Task: estimate the PBEsol+D3(BJ) result for cubic InN.
Answer: volume 15.1 Å³/atom
Experimentally, InN (P63mc) has a volume of 15.39 Å³/atom (diffraction).

Q: What does DFT-PBEsol give for Ge3SiC2 in P3m1 (at 0.5 GPa)?
A: The volume is 14.9 Å³/atom.